Computed values

Ba2TiPbO6 [P4/mmm, no. 123] / MACE-MPA-0 (machine-learned potential) / E_f: -2.49 eV/atom
HfVO4 [I-4m2, no. 119], in the ferromagnetic phase / DFT-PBEsol (remark: doubtful) / density of electronic states g(E) within roughly 0.4 eV on either side of the Fermi level: 0.440 states/eV per atom / spin polarization P close to the Fermi level: 91.90 %
Li3Cd [Fm-3m], on the lattice of Li3Au / PBE+D4 / bulk modulus K: 45 GPa
trigonal Se [P3221] / revPBE+D3(BJ) / frequency of the lowest Γ-point optical mode (negative values denote imaginary frequencies): 134.8 cm-1
AgAuBr2 [P3m1] / HSE06@PBE (remark: doubtful: the step to a band edge, which was taken from another method's bands, may not hold here) / calculated E_g (direct): 1.278 eV
LiLaIn6 [P4/mmm, no. 123], [110] axis strained uniaxially by +1% / DFT-PBEsol / density of electronic states g(E) within roughly 0.2 eV on either side of the Fermi level: 0.493 states/eV per atom
ordered In0.75Ga0.25P [I422, no. 97], 0.5 GPa / DFT-r2SCAN / average volume per atom: 20.1 A^3/atom
GeSSe, ultrathin sheet, at the lattice parameters of SnSSe / BLYP+SOC (remark: doubtful) / EA: 5.53 eV
Ga6P3As2Sb [Cm, no. 8], (010) in-plane biaxial strain of +1% / PBE0@PBE / calculated band gap: 1.54 eV
BaSrTi2O6 [P4/mmm], +2.4% uniaxial strain along [100], other dimensions held / DFT-PBEsol / m_e*: 0.56 mₑ
MgSnGe2Sb4 [Cm, no. 8], [010] axis strained uniaxially by +1.5% / DFT-PBE / calculated band gap: 0.00 eV
FeCoSi4 [R-3m], +1.2% biaxial strain in the (0001) plane / DFT-PBE / density of electronic states g(E) within roughly 0.2 eV on either side of the Fermi level: 0.602 states/eV per atom / average of the two in-plane principal stresses (tension taken as positive): 3.167 GPa
TaTe4 [P4/mcc] / DFT-r2SCAN / E_f: -0.28 eV/atom
CoSi (cobalt monosilicide) [Pnma, no. 62] / DFT-PBE / mass density: 6.201 g cm⁻³ / average nearest-neighbor distance ⟨d_NN⟩: 2.281 Å / unit-cell parameter a: 5.332 Å / b-axis length: 2.914 Å / cell length c: 5.999 Å / mean bond length between the Co site and its 10 nearest neighbours: 2.501 Å; vs observed: CoSi (FeSi type, P213): density 6.571 g/cm³ (X-ray)
InLiO [P4/mmm, no. 123], (110) in-plane biaxial strain of +4.5%, no out-of-plane cell relaxation / PET-OMAD-S (machine-learned potential) / frequency of the lowest Γ-point optical mode (negative values denote imaginary frequencies): 117.2 cm-1
In2AlP2As [P3m1, no. 156] / DFT-PBEsol / bulk modulus K: 68 GPa
ScAlNb2O8 [C222, no. 21] / DFT-PBEsol (remark: doubtful) / m_e*: 0.48 mₑ
InBNP [R3m, no. 160] / PBE+D3(BJ) / frequency of the lowest Γ-point optical mode (negative values denote imaginary frequencies): 140.2 cm-1
Ni2Cu2In3Sn [Pmm2, no. 25] / DFT-PBE / E_f: -0.02 eV/atom
GeSi2 [P-3m1, no. 164], [1-100] axis strained uniaxially by -2.4% / GFN1-xTB (tight binding) / strain energy: 4.704 meV atom⁻¹ / tension-positive uniaxial stress: -2.748 GPa
PdAu3Sn2 [C2/m] / DFT-PBE / unit-cell parameter a: 14.32 Å / b-axis length: 3.469 Å / cell length c: 10.29 Å / mass density: 12.32 g cm⁻³ / average nearest-neighbor distance ⟨d_NN⟩: 2.773 Å / lattice angle β of the conventional cell: 99.91 °
TaWNbP3 [Cm, no. 8] / vdW-DF-cx / E_f: -0.84 eV/atom
Ge2SbAuO5 [P3m1, no. 156] / rev-vdW-DF2 / calculated band gap: 0.00 eV
Ba3Ru2SnO9 [Cmmm] / DFT-PBE / mass density: 7.101 g cm⁻³ / average nearest-neighbor distance ⟨d_NN⟩: 2.196 Å / unit-cell parameter a: 5.783 Å / b-axis length: 17.35 Å / cell length c: 4.088 Å / mean bond length between the Ru site and its 6 nearest neighbours: 2.030 Å
ordered Ge0.5Si0.5O2 [Cmmm, no. 65], at the lattice parameters of SnSiO4 / PBE0 / calculated E_g (direct): 3.297 eV
Y2ScInN4 [C2/m], -2.4% uniaxial strain along [001] / DFT (LDA) / average volume per atom: 12.6 A^3/atom
SiO2 (silica) [C2/c, no. 15], (001) in-plane biaxial strain of -2.25%, no out-of-plane cell relaxation / PBE+D3 (remark: doubtful) / orientationally averaged effective hole mass (harmonic average): 5.385 mₑ
MnPS3 (manganese phosphorus trisulfide) [C2/m, no. 12] / rev-vdW-DF2 / E_f: -0.48 eV/atom
21R-SiC [R3m], -2% biaxial strain in the (0001) plane / EDIP (force field) / average volume per atom: 10.1 A^3/atom; vs observed: unstrained SiC (P3m1): volume 10.33 Å³/atom (diffraction)
YNbO4 [P2/c] / HSE06@PBE / calculated E_g (direct): 5.774 eV; vs observed: YNbO4 (C2/c): optical gap 4.3 eV (luminescence excitation spectrum)
ordered Sc0.5In0.25Al0.25N [P2/m, no. 10], (001) in-plane biaxial strain of -0.5% / DFT (LDA) / strain energy: 0.940 meV atom⁻¹ / average of the two in-plane principal stresses (tension taken as positive): -2.600 GPa
PtCu2Al3 [Fmm2, no. 42] / DFT (LDA) / density of electronic states g(E) within roughly 0.2 eV on either side of the Fermi level: 0.355 states/eV per atom